Measurements on Cu1 Na1 O4 P1 (P21/c) find a volume of 10.92 Å³/atom (297 K, diffraction).
Task: estimate the r²SCAN result for Cu1 Na1 O4 P1 (No. 14).
Answer: volume 10.9 Å³/atom